Simulation summary

- pyrochlore Zr2La2O7: r2SCAN, at 300 K with vibrations mean atomic volume 14.5 Å^3/atom; vs experiment: volume = 14.35 Å³/atom (diffraction)